Calculated properties

formula	space group	system	functional	remark	formation energy per atom [eV per atom]	measured
MnCu4ZnInGa	P4/mmm	1 + 1 superlattice	MACE-MPA-0 (machine-learned potential)	doubtful: it relaxed to a cell whose proportions differ from the given one's by over 8%	-0.02	-
Nb6GeSb	Pm-3	superlattice with a 1 + 1 repeat	LAK	doubtful: it includes the strain energy of another functional's geometry	-0.29	-
HfCuGa	P63/mmc	-	HSE06	-	-0.41	-
La2CoNi	P-3m1	superlattice with a 3 + 3 repeat	PBEsol	-	-0.17	-
W2Co5Ir5	Pmma	superlattice with a 2 + 2 repeat	SevenNet-0 (machine-learned potential)	-	-0.08	-
Sr2Au	Fm-3m	-	RPA@r2SCAN	-	-0.43	-
CrW3	Immm	-	r2SCAN	-	0.14	-
K2BiSbS2Te2	Pm	superlattice with a 1 + 1 repeat	MACE-MPA-0 (machine-learned potential)	-	-0.66	-
Ni2In3	P-3m1	-	PET-OMat-S (machine-learned potential)	-	-0.17	formation enthalpy = -104 kJ/mol (at 298 K)
Gd2VAsO8	Pmma	superlattice with a 2 + 2 repeat	r2SCAN	-	-2.95	-
BaSrCu2Si4	Amm2	1 + 1 superlattice	MACE-MPA-0 (machine-learned potential)	-	-0.31	-
LaYAu2O4	P-3m1	superlattice with a 1 + 1 repeat	MACE-MPA-0 (machine-learned potential)	-	-2.33	-
Bi2TaVO8	I-4m2	superlattice with a 1 + 1 repeat	optB88-vdW	doubtful: it includes the strain energy of another functional's geometry	-2.28	-
MoSi	Pnma	-	AM05	doubtful: it includes the strain energy of another functional's geometry	-0.33	-
Ti2Pb	Cmcm	-	TM	doubtful: it includes the strain energy of another functional's geometry	-0.11	-
Mn2Rh2Co2AlGa	P-4m2	2 + 2 superlattice	LDA	-	-0.35	-